[DFT (PBEsol)] LaZr15Si8 (Imm2): mean density of states in a window of roughly ±0.4 eV centred on EF = 0.680 states/eV per atom
[rev-vdW-DF2] PtSSe (No. 164), neutral Se vacancy, 24-atom simulation cell: mean density of states in a window of roughly ±0.4 eV centred on EF = 0.282 states/eV per atom
[PBEsol+U] NpOS (No. 129), As at the S position, site fraction 1/8 (remark: doubtful): mean density of states in a window of roughly ±0.4 eV centred on EF = 0.458 states/eV per atom, spin polarization near the Fermi level = 35.11 %
[HISS] V3Ir5 (Amm2), Ag substituting for Ir (site 2 of 3), 1 in 20 (remark: doubtful: the cells may be in different spin or electronic states, so their differences needn't come from the stated change): mean density of states in a window of roughly ±0.4 eV centred on EF = 0.418 states/eV per atom
[DFT (PBEsol)] Al3CuLa3Si2 (No. 157): mean density of states in a window of roughly ±0.4 eV centred on EF = 0.478 states/eV per atom
[r2SCAN meta-GGA] CuAgSrSi2 (No. 119), Pb at the Si position, site fraction 1/10: mean density of states in a window of roughly ±0.4 eV centred on EF = 0.317 states/eV per atom
[DFT (PBEsol)] SnTi2 (No. 194), Pd at the Sn position, 25% Pd substitution: mean density of states in a window of roughly ±0.4 eV centred on EF = 1.203 states/eV per atom
[DFT (PBEsol)] In9GaPb2 (Pmmm) (remark: doubtful: the k-mesh, or the interpolation on it, may be too coarse): mean density of states in a window of roughly ±0.4 eV centred on EF = 0.403 states/eV per atom
[AM05] Y3GeTe2 (No. 12): mean density of states in a window of roughly ±0.4 eV centred on EF = 0.344 states/eV per atom
[DFT-LDA] Zr3TiN (R-3m), O substituting for N, 1 in 7: mean density of states in a window of roughly ±0.4 eV centred on EF = 0.938 states/eV per atom
[DFT (PBEsol)] Ag5Au7 (No. 12): mean density of states in a window of roughly ±0.4 eV centred on EF = 0.271 states/eV per atom
[HSE06 hybrid DFT] Zn2Ni2Ca3Sb4 (No. 164), Hg at the Zn position, site fraction 1/6: mean density of states in a window of roughly ±0.4 eV centred on EF = 0.421 states/eV per atom
[r2SCAN+rVV10] Ca4Ni3Bi8 (P-4m2), neutral Bi vacancy (site 1 of 4), 30-atom cell (remark: doubtful: the cells may differ in a second way, such as a distortion that only some of them made, so their differences needn't come from the stated change): mean density of states in a window of roughly ±0.4 eV centred on EF = 0.550 states/eV per atom
[r2SCAN+SOC] Al2Cu4HfCa (No. 187), Mo at the Hf position, site fraction 1/4: mean density of states in a window of roughly ±0.4 eV centred on EF = 0.395 states/eV per atom
[r2SCAN+rVV10] GaNi2Ca (No. 12): mean density of states in a window of roughly ±0.4 eV centred on EF = 0.502 states/eV per atom
[DFT (PBEsol)] Ta2MoZn2 (P4/mbm): mean density of states in a window of roughly ±0.4 eV centred on EF = 0.642 states/eV per atom
[DFT (PBEsol)] Pd2Fe5Mn (No. 47): mean density of states in a window of roughly ±0.4 eV centred on EF = 0.962 states/eV per atom, spin polarization near the Fermi level = -33.63 %, largest atomic spin magnetic moment = 3.360 μ_B
[r2SCAN meta-GGA] CaYPd4Al2 (P-6m2), Ta substituting for Y, 1 in 4: mean density of states in a window of roughly ±0.4 eV centred on EF = 0.499 states/eV per atom
[DFT (PBEsol)] iron monoboride (No. 63): mean density of states in a window of roughly ±0.4 eV centred on EF = 0.795 states/eV per atom, spin polarization near the Fermi level = -50.51 %, largest atomic spin magnetic moment = 1.235 μ_B; vs experiment: FeB (Pnma): ordered moment 1.1 μB (for Fe, 4 K, magnetisation)
[OFR2] CuCo2Nb (No. 225), neutral Co vacancy, 32-atom simulation cell: mean density of states in a window of roughly ±0.4 eV centred on EF = 0.650 states/eV per atom
[r2SCAN+SOC] Pt3Cu2Al10 (C2/m), neutral Al vacancy (site 2 of 5), 45-atom cell (remark: doubtful: the k-mesh, or the interpolation on it, may be too coarse): mean density of states in a window of roughly ±0.4 eV centred on EF = 0.352 states/eV per atom
[r2SCAN meta-GGA] Sc4GeCBi (No. 11), Cd at the Bi position, site fraction 1/4: mean density of states in a window of roughly ±0.4 eV centred on EF = 0.463 states/eV per atom
[r2SCAN meta-GGA] RhMnLaGe2 (No. 119), neutral Rh vacancy, 30-atom simulation cell: mean density of states in a window of roughly ±0.4 eV centred on EF = 0.482 states/eV per atom, spin polarization near the Fermi level = 5.01 %, largest atomic spin magnetic moment = 3.509 μ_B
[DFT (PBEsol)] Sn5V3Ge (No. 5): mean density of states in a window of roughly ±0.4 eV centred on EF = 0.666 states/eV per atom, spin polarization near the Fermi level = 6.40 %, G_VRH = 64.96 GPa, E_Hill = 163.3 GPa, highest Γ-point phonon frequency of the simulation cell = 235.8 cm⁻¹, largest atomic spin magnetic moment = 0.383 μ_B